Computed values

1. GeSiO$_{4}$ (space group P2$_{1}$), uniaxial strain ∥ [100]: +3%, transverse dimensions constant: PBEsol hole effective mass (harmonic mean over directions) 2.748 m_0, strain energy E$_{s}$ 1.520 meV per atom, applied uniaxial stress (σ > 0 for tension) 1.476 GPa
2. Mg$_{6}$ZnO$_{7}$ (space group R$\bar{3}$m), uniaxially strained by -1% along [11$\bar{2}$0]: MACE-MPA-0 (machine-learned potential) strain energy E$_{s}$ 0.824 meV per atom, applied uniaxial stress (σ > 0 for tension) -2.731 GPa
3. hcp Mg (space group P63/mmc), -2.4% biaxial strain in the (11-20) plane: vdW-DF-cx softest optical mode frequency at q = 0 (negative if unstable) 132.4 cm⁻¹
4. Pt3Ga7 (space group Im-3m): PW91 (remark: doubtful) DOS within ~0.4 eV of E$_{F}$ 0.278 states/eV per atom
5. c-BN: LDA formation energy -1.57 eV per atom [measured: formation enthalpy -266.8 kJ/mol (cubic (c-BN), 298 K, fluorine combustion calorimetry)]
6. CdZn$_{4}$S$_{4}$Se (space group R3m), [1$\bar{1}$00]–[0001] shear strain: +4.5%: Stillinger-Weber (force field) strain energy E$_{s}$ 3.674 meV per atom, τ$_{shear}$ 1.266 GPa
7. cubic PbTiO$_{3}$ (space group Pm$\bar{3}$m): PBE softest optical mode frequency at q = 0 (negative if unstable) -183.6 cm⁻¹, ε$_{∞}$ (isotropic average) 8.545 [measured: PbTiO3 (P4mm): electronic permittivity 6.25]
8. RuCoIrSi$_{6}$ (space group Imm2): PBEsol DOS within ~0.2 eV of E$_{F}$ 0.341 states/eV per atom
9. Pb$_{2}$HfTiO$_{6}$ (space group Pmm2), -1.6% equibiaxial strain in (001): MACE-MPA-0 (machine-learned potential) volume per atom 14.0 Å3/atom
10. β-Li$_{3}$N: LDA ε$_{s}$ 12.3 [measured: Li3N (P6/mmm): static permittivity 10.5 (in the basal plane, infrared reflectivity)]
11. Rb$_{2}$Mg$_{5}$Sn$_{3}$ (space group I4/mmm), fixed K$_{2}$Mg$_{5}$Sn$_{3}$ cell: PBEsol average distance from each atom to its closest neighbor 3.075 angstrom, average nearest-neighbor distance at the 9-coordinate Rb site 3.754 angstrom
12. ZrSiO$_{4}$ (space group Cmmm), at 12 gigapascals: PBE volume per atom 10.1 Å3/atom [measured: ZrSiO4 (I41/amd) at ambient pressure: volume 10.91 Å³/atom (diffraction)]
13. MnFe2Ni9 (space group P-3m1), +1.5% biaxial strain in the (0001) plane: PBE cell parameter a 5.098 angstrom, lattice constant c 6.103 angstrom, mass density 8.402 g/cm^3, average distance from each atom to its closest neighbor 2.499 angstrom, minimum first-shell distance around Fe 2.500 angstrom, longest center-to-vertex distance in the Fe coordination polyhedron 2.549 angstrom
14. Li$_{5}$Mn$_{2}$Ni$_{5}$O$_{12}$ (space group C2): r²SCAN magnetization M 0.62 Bohr magnetons per atom
15. NdOCl (space group P4/nmm), uniaxially strained by +0.5% along [100]: PBEsol volume per atom 17.5 Å3/atom [measured: unstrained NdOCl (P4/nmm): volume 18.25 Å³/atom (diffraction)]
16. CsRbCd$_{2}$F$_{6}$ (space group Fm$\bar{3}$m), uniaxially strained by +2% along [111]: RPBE (remark: doubtful) hole effective mass (harmonic mean over directions) 1.018 m_0